First-principles data

| formula | space group | case | method | remark | result | measured |
|---|---|---|---|---|---|---|
| Ti13Mo4Pt15N6 | Pm-3m, cubic | (100)-oriented surface | r2SCAN | - | γ_surf 2.03 J/m2 | - |
| Ti4Pd20AgAu11In4 | P4/mmm, tetragonal | - | r2SCAN | - | ρ 13.07 g/cm^3; atomization energy per atom 4.21 eV atom⁻¹; DOS(EF) 0.351 per eV per atom | - |
| CuGe12Si16P3 | P1, triclinic | - | r2SCAN | - | V/N 20.7 Å^3/atom | - |
| orthorhombic Bi2S3 | - | - | r2SCAN | - | V/N 26.1 Å^3/atom | volume 25.36 Å³/atom (diffraction) |
| Mo3OS5 | Cm, monoclinic | - | r2SCAN | - | modulus of rigidity (G) 28 GPa; Young's modulus of elasticity 69 GPa | - |
| LiCd2InS4 | C2/m, monoclinic | - | HSE06+D3 | - | enthalpy of formation -0.85 eV atom⁻¹ | - |
| Nb3MnSb2 | P21/m, monoclinic | - | r2SCAN | - | ρ 8.15 g/cm^3; atomization energy per atom 4.82 eV atom⁻¹; DOS(EF) 0.525 per eV per atom | - |
| Pt3Sb | Pm-3m, cubic | (221)-oriented surface | r2SCAN | perhaps lowered by a distortion | γ_surf 0.58 J/m2 | - |
| NaBaTeF | P4/nmm, tetragonal | - | r2SCAN | - | compression modulus 35 GPa | - |
| FeRh3Zn2 | P-3m1, trigonal | (10-13)-oriented surface | r2SCAN | - | workfunction 4.65 eV | - |
| CoThN | P42/mmc, tetragonal | - | r2SCAN | - | V/N 16.0 Å^3/atom | - |
| InAlAs2 | R3m, rhombohedral | (11-20)-oriented surface | r²SCAN+rVV10 | - | E_vac − E_VBM 5.32 eV | - |